DFT results

| compound | space group | system | functional | remark | result | measured |
|---|---|---|---|---|---|---|
| CrScS₃ | R3c | - | r²SCAN+rVV10 | - | largest atom-resolved magnetic moment 2.75 μB; net magnetization 0.37 T; energy of the lowest non-ferromagnetic order relative to the ferromagnetic state 6.4 meV per magnetic atom | - |
| InAu₂TlS₄ | P2/m | - | r2SCAN meta-GGA | - | D_calc 7.02 g cm⁻³; energy relative to competing phases 87 meV/atom | - |
| PtMgLi | F4̄3m | - | DFT (PBE) | - | total magnetic moment per atom 0.00 μ_B/atom | - |
| SnBrF | Pnma | - | r²SCAN+rVV10 | - | heat of formation -1.64 eV/atom | - |
| Na4CuAuSb2 | C2/m | - | r²SCAN+rVV10 | - | conduction-band effective mass 0.35 m_e | - |
| RbSCN | Ima2 | - | r²SCAN+rVV10 | - | D_calc 2.56 g cm⁻³; energy relative to competing phases 40 meV/atom; cohesive energy 4.63 eV/atom | - |
| ZnOHI | Cc | - | r²SCAN+rVV10 | - | piezoelectric d coefficient for hydrostatic loading 0.9 pC/N; largest shear component of the piezoelectric tensor dij 12.4 pC/N; max. thickness-shear k² 2.4 % | - |
| Os₃ReSi₃P | R3 | - | r2SCAN meta-GGA | - | heat of formation -0.32 eV/atom | - |
| inverse perovskite BaLiF₃ | - | - | HSE06 hybrid DFT | - | calculated smallest valence-to-conduction band separation at the same k-point 8.78 eV | optical gap = 10.08 eV (single crystal, VUV absorption edge) |
| LaCI | C2/m | - | r²SCAN+rVV10 | - | calculated energy gap 0.00 eV | band gap = 0 eV (a metal, no gap) |
| Sn₄InMgLi₄ | P4/mmm | - | r2SCAN meta-GGA | - | heat of formation -0.27 eV/atom | - |
| TlBC₄N₄ | I4₁/a | - | r2SCAN meta-GGA | without LO-TO splitting | highest-frequency Γ mode without LO–TO splitting 2289 1/cm | - |
| RbGeCl3 | P213 | - | HSE06 hybrid DFT | - | calculated smallest valence-to-conduction band separation at the same k-point 4.69 eV | RbGeCl3 (P21/m): optical gap = 3.9 eV (powder, UV-visible absorption edge) |
| cotunnite HfO₂ | Pnma | - | r2SCAN meta-GGA | - | static dielectric constant ε0 26.3 | HfO2 (phase not stated): static permittivity = 25 (gate dielectric) |
| AlLiC | F4̄3m | - | HSE06 hybrid DFT | - | calculated smallest valence-to-conduction band separation at the same k-point 4.40 eV | - |
| WOs | Pnma | - | r2SCAN meta-GGA | - | heat of formation 0.11 eV/atom | - |
| K2SnGeH6 | R3m | - | r²SCAN+rVV10 | - | atomic volume 18.0 Å^3/atom | - |
| BeNa₂Cs₂P₂ | R3̄m | - | r2SCAN meta-GGA | - | atomic volume 32.8 Å^3/atom | - |
| Ca₅Na₂O₅ | I4/mmm | wavelength: 633, thickness: 10 | r²SCAN, for the best-conducting or the mean polarisation | - | lowest plasmon resonance energy (max-conductivity or avg. polarization) 1.87 eV; ħω at interband Im ε = 1 (best-conducting or mean polarization) 4.72 eV | - |
| Nb2MoSnH2 | P42/mmc | - | r2SCAN meta-GGA | - | frequency of the highest optical mode at q = 0 neglecting LO–TO splitting 1528 1/cm; frequency of the lowest-lying optical mode 93 1/cm; in-phase vibration frequency of H and its periodic replicas 1251 1/cm | - |
| BaZnS2 | Cmc21 | - | r²SCAN+rVV10 | - | total magnetic moment per atom 0.00 μ_B/atom | - |
| ZnAlSbTe | Pmn21 | - | r²SCAN+rVV10 | - | D_calc 4.95 g cm⁻³; energy relative to competing phases 9 meV/atom; cohesive energy 3.06 eV/atom | - |
| AuCsP | Cmce | - | r²SCAN+rVV10 | - | heat of formation -0.59 eV/atom | - |
| BaKP | F4̄3m | - | r2SCAN meta-GGA | - | clamped-ion permittivity ε∞ computed with the r2SCAN functional 5.44 | - |